Simulation summary

## BiAgEu in No. 186
DFT-r2SCAN results
net spin moment: 2.3 μ_B/atom

## InAuNi in No. 74, +1% uniaxial strain parallel to [010]
DFT-PBEsol results
mean density of states in a window of roughly ±0.2 eV centred on EF: 0.464 states/eV per atom
E(ε) − E(0): 0.350 meV/atom
applied uniaxial stress (σ > 0 for tension): 0.737 GPa

## tantalum diselenide in No. 166
r²SCAN+D3(BJ) results
unit-cell parameter a: 3.479 angstrom
lattice constant c: 19.22 angstrom
ρ_calc: 8.377 g/cm^3
average nearest-neighbor distance ⟨dNN⟩: 2.590 angstrom
minimum first-shell distance around Ta: 2.590 angstrom
longest Ta bond length in the first coordination shell: 2.590 angstrom
experimental value: a = 3.428, c = 19.1 Å (3R, phase reported at Ta excess x 0.03-0.25), density 8.593 g/cm³ (CdCl2 type, powder, X-ray density)

## scheelite yttrium niobate
DFT-PBEsol results
volume per atom: 12 Å³ per atom
experimental value: YNbO4 (C2/c): volume 12.22 Å³/atom (diffraction)

## CuPdPtHf in No. 119, +0.8% biaxial strain parallel to (001)
MACE-MPA-0 (machine-learned potential) results
min. optical phonon freq. at Γ (imag. as negative): 111.3 cm⁻¹

## Zr₂ScMgN in No. 123
DFT-PBEsol results
single-crystal elastic constant C33: 205.0 GPa
single-crystal elastic constant C44: 82.04 GPa
direction-averaged Drude plasma frequency: 3.800 eV
unscreened plasma energy in the basal plane: 3.757 eV
c-axis Drude plasma frequency: 3.885 eV
orientationally averaged ρλ figure of merit: 15.99 10⁻¹⁶ Ω m²

## Ta5Mo3 in Pmm2
optB86b-vdW results
theoretical energy band gap: 0.0 eV

## HgZnO₂ in No. 15, -4.5% biaxial strain parallel to (001)
LAK results
theoretical energy band gap: 1.3 eV